PtCoTe<sub>2</sub> (R-3m)
functional: GGA-PBE
mass density: 9.371 g/cm^3
average distance from each atom to its closest neighbor: 2.531 Å
lattice parameter a: 3.629 Å
c-axis length: 23.73 Å
average nearest-neighbor distance at the 4-coordinate Te site: 2.531 Å

RbAu (Pm-3m), -4.5% isotropic strain within the (001) plane
functional: GGA-PBEsol
mass density: 7.520 g/cm^3
average distance from each atom to its closest neighbor: 3.441 Å
distance from rubidium to the closest atom in its first coordination shell: 3.441 Å
longest Rb–neighbour distance in the first coordination sphere: 3.441 Å
lattice strain Δd/d<sub>0</sub> of the (001) planes: 4.840 %
experiment: unstrained RbAu (CsCl type, Pm-3m): density 6.78 g/cm³

GeSiO<sub>4</sub> (I4<sub>1</sub>/amd)
functional: GGA-PBEsol
mass density: 4.910 g/cm^3
average distance from each atom to its closest neighbor: 1.673 Å
lattice parameter a: 5.993 Å
c-axis length: 6.204 Å
average nearest-neighbor distance at the 8-coordinate Ge site: 2.085 Å

Ba2OBr2 (Ibam)
functional: LDA
mass density: 5.160 g/cm^3
average distance from each atom to its closest neighbor: 2.774 Å
lattice parameter a: 7.027 Å
unit-cell parameter b: 12.83 Å
c-axis length: 6.433 Å
average nearest-neighbor distance at the 10-coordinate Br site: 3.533 Å
experiment: a = 7.269, b = 13.004, c = 6.586 Å (re-indexed published powder X-ray pattern, on the paper's own axes)

demicheleite-(Cl) (BiSCl) (Pnma)
functional: PBE+D3(BJ)
mass density: 6.054 g/cm^3
average distance from each atom to its closest neighbor: 2.730 Å
lattice parameter a: 7.779 Å
unit-cell parameter b: 3.987 Å
c-axis length: 9.780 Å
average nearest-neighbor distance at the 2-coordinate Cl site: 2.920 Å
experiment: density 6.04 g/cm³ (298 K, X-ray), a = 7.75, b = 3.994, c = 9.976 Å (powder X-ray diffraction, on the paper's own axes)

B2 TiZn
functional: GGA-PBE
mass density: 6.041 g/cm^3
average distance from each atom to its closest neighbor: 2.724 Å
lattice parameter a: 3.146 Å
average nearest-neighbor distance at the 8-coordinate Ti site: 2.724 Å
experiment: a = 3.146 Å (B2 (CsCl type))

La4P2Te3 (P-6m2)
functional: GGA-PBE
mass density: 5.167 g/cm^3
average distance from each atom to its closest neighbor: 3.121 Å
lattice parameter a: 9.430 Å
c-axis length: 4.174 Å
average nearest-neighbor distance at the 4-coordinate Te site: 3.054 Å

CsPbCl<sub>3</sub> (Pnma)
functional: GGA-PBEsol
mass density: 4.568 g/cm^3
average distance from each atom to its closest neighbor: 2.945 Å
lattice parameter a: 9.196 Å
unit-cell parameter b: 4.407 Å
c-axis length: 16.02 Å
avg. 1NN shell distance (Cl site): 2.901 Å
experiment: density 4.24 g/cm³ (orthorhombic, 298 K), a = 7.9, b = 11.25, c = 7.9 Å (295 K, powder XRD, on the paper's own axes)

ScIn<sub>2</sub>B<sub>3</sub>N<sub>6</sub> (P31m)
functional: GGA-PBEsol
mass density: 5.399 g/cm^3
average distance from each atom to its closest neighbor: 1.699 Å
lattice parameter a: 5.145 Å
c-axis length: 5.247 Å
average nearest-neighbor distance at the 4-coordinate B site: 1.713 Å

CuYTe<sub>2</sub> (P-4m2)
functional: PBE+D3(BJ)
mass density: 6.655 g/cm^3
average distance from each atom to its closest neighbor: 2.886 Å
lattice parameter a: 4.952 Å
c-axis length: 4.147 Å
average nearest-neighbor distance at the 4-coordinate Y site: 2.886 Å

HfTaNbVO<sub>8</sub> (Cmm2)
functional: GGA-PBE
mass density: 7.305 g/cm^3
average distance from each atom to its closest neighbor: 2.012 Å
lattice parameter a: 6.781 Å
unit-cell parameter b: 6.797 Å
c-axis length: 6.227 Å
average nearest-neighbor distance at the 6-coordinate V site: 2.095 Å

Ca<sub>2</sub>TiSnO<sub>6</sub> (P4/mmm)
functional: GGA-PBEsol
mass density: 4.671 g/cm^3
average distance from each atom to its closest neighbor: 2.092 Å
lattice parameter a: 3.940 Å
c-axis length: 7.846 Å
average nearest-neighbor distance at the 6-coordinate Sn site: 1.991 Å